According to rev-vdW-DF2, a neutral As vacancy (site 1 of 2) in TaNb5As2P4 [P1] (48-atom cell, from the pure elements) (remark: doubtful: it includes the strain energy of another functional's geometry) has a formation energy of 3.8 eV.

According to HISS, a neutral F interstitial in Rb2TeO4 [I4/mmm] (35-atom cell) has a theoretical maximum bandgap in the neighbourhood of the Fermi energy of 3.232 eV, a theoretical gap between the highest occupied and lowest unoccupied levels of 0.242 eV, a net spin magnetization integrated over the cell of 1 μB and a largest on-site spin moment of 0.272 μB.

According to DFT-PBEsol, a (11-20) slab of ordered Mg0.4Zn0.6Se0.8Te0.2 [R3m] (thickness t = 6.2 Å) has a theoretical VBM–CBM gap of 2.1 eV.

According to BEEF-vdW, a substitutional Cd impurity at the Ga site in GaZn2Ti3 [C2/m] (1 of 6 replaced) (remark: doubtful: it includes the strain energy of another functional's geometry) has an energy of substitution of 1.4 eV.

According to r2SCAN+rVV10, a (100) slab of AlSc2Si2 [P4/mbm] (thickness t = 16.4 Å) has a N(E) within ~0.2 eV of E_F of 0.432 states/eV per atom.

At the DFT-HSE06 level, Al3InNPAs2 [Pmm2] (remark: doubtful: it includes the strain energy of another functional's geometry) shows a mixing enthalpy with respect to Pmm2 In4NPAs2 and Pmm2 Al4NPAs2 of -10.78 meV per atom.

At the DFT-r2SCAN level, a substitutional Br impurity at the S site in a sheet of TaS2 (1 of 24 replaced) (remark: doubtful) shows an energy of substitution of -0.3 eV.

According to PET-MAD-S 1.6 (machine-learned potential), a neutral missing W atom (site 4 of 4) in W4VCN4 [P3m1] (40-atom cell, chemical potentials of the pure elements) has a formation energy of -1.5 eV.

According to DFT-r2SCAN, Sr4Cu3AgZn2 [Cm] has a bulk modulus B_0 of 38 GPa.

At the r2SCAN+SOC level, a neutral missing Ru atom (site 2 of 2) in Al6CuNi3Ru2 [P4mm] (48-atom cell, chemical potentials of the pure elements) (remark: doubtful: it includes the strain energy of another functional's geometry) shows a formation energy of 1.5 eV.

At the DFT-PBEsol level, a (100) slab of CrAsTe [Pca2_1] (thickness t = 9.4 Å) shows a specific surface energy of 0.8 J/m^2.

At the DFT-r2SCAN level, a substitutional Hg impurity at the Au site in ZnAu4PdMg2 [P4/mmm] (1 of 16 replaced) shows a lattice parameter along the a axis of 4.238 Å, a unit cell dimension c of 7.400 Å, a ⟨d_NN⟩ (dopant site, 12-fold coordination) of 2.914 Å and a change in cell volume per atom of 0.718 %.

According to HISS, a (100) slab of CoIr8 [I4/mmm] (thickness t = 4.0 Å) has a magnetization M of 0.4 Bohr magnetons per atom.

According to DFT-r2SCAN, a neutral Ba-on-Sr antisite in Ba3Sr2Ca [Cmmm] (24-atom cell) has an average nearest-neighbor outward relaxation at the defect site of 0.010 Å and a maximum host-atom displacement Δr_max of 0.022 Å.

At the HSE06+D3 level, MgI2 [P3m1] shows a theoretical VBM–CBM gap of 4.5 eV.

According to DFT (LDA), ordered Hf0.5Zr0.5I0.5Br1.5Cl [P1] (remark: doubtful: it includes the strain energy of another functional's geometry) has a mixing enthalpy with respect to C2 HfZrI4Cl2 and C2 HfZrBr4Cl2 of 5.976 meV per atom.

According to DFT-r2SCAN, a (100) slab of Cr2La2CSi2 [I4/mmm] (thickness t = 9.9 Å) has a N(E) within ~0.2 eV of E_F of 0.516 states/eV per atom and a spin polarization around the Fermi energy of -8.67 %.

At the HSEsol level, ZnCu3Ca2Ge4 [P-4m2] shows a N(E) within ~0.4 eV of E_F of 0.270 states/eV per atom.

According to DFT-r2SCAN, a substitutional Te impurity at the Se site in InPd5Se [P4/mmm] (1 of 4 replaced) has an energy of substitution of -0.1 eV.

At the r2SCAN+SOC level, Al4Pd3Ir [R3] shows a N(E) within ~0.4 eV of E_F of 0.366 states/eV per atom.

At the vdW-DF-cx level, Ru substituting for In in hexagonal InGaO3 [P63/mmc] (1 in 6) shows a net spin magnetization integrated over the cell of 1.062 μB and a largest on-site spin moment of 0.860 μB.

At the DFT-PBEsol level, the (110) surface of Ir4Co [I4/m] (4.2 Å film) shows an E_vac − E_F of 5.2 eV.

According to DFT-HSE06, ordered Cs2CaCl2I0.5Br1.5 [Amm2] has a formation energy from the elements of -2.2 eV per atom.

At the r2SCAN+D3(BJ)-ATM level, a substitutional Ga impurity at the Zn site in ZnMg2Ba3 [P4/mmm] (1 of 4 replaced) shows a N(E) within ~0.4 eV of E_F of 0.844 states/eV per atom.

According to r2SCAN+D3(BJ), HfTi3S2Se4Te2 [Cm] has a mean separation ⟨d⟩ between hafnium and its 6 closest neighbors of 2.675 Å and a mean separation ⟨d⟩ between titanium and its 6 closest neighbors of 2.576 Å.

At the DFT-r2SCAN level, ordered Mg0.2Cd0.8S0.6Se0.4 [Cm] shows a lattice parameter along the a axis of 7.268 Å, a cell length b of 4.196 Å and a unit cell dimension c of 17.34 Å.

According to DFT (LDA), an ultrathin sheet of AuI [C2/m] (2L) (remark: doubtful) has a hole eff. mass (directional harmonic avg.) of 0.469 m_0.

At the AM05 level, a neutral O interstitial in CoPdNi2 [I-4m2] (32-atom cell) (remark: doubtful) shows a net spin magnetization integrated over the cell of 27.44 μB.

At the DFT-r2SCAN level, a substitutional W impurity at the Mo site (site 2 of 2) in Mo3ZrS8 [P-6m2] (1 of 9 replaced) shows a N(E) within ~0.4 eV of E_F of 0.133 states/eV per atom.

According to HISS, a (100) slab of AuZr2Ge2 [P4/mbm] (thickness t = 3.4 Å) (remark: doubtful: it includes the strain energy of another functional's geometry) has a specific surface energy of 1.6 J/m^2.

According to r2SCAN+D3(BJ), a substitutional Br impurity at the S site in BSF [Amm2] (1 of 8 replaced) (remark: doubtful: the moment doesn't fit the electron count, so bands are partly filled on this k-mesh) has a net spin magnetization integrated over the cell of 0.683 μB and a largest on-site spin moment of 0.051 μB.

According to DFT-PBEsol, Ti5Te4 [I4/m] has a V/N of 21 Å3/atom. When it is measured, the volume is 21.65 Å³/atom (diffraction).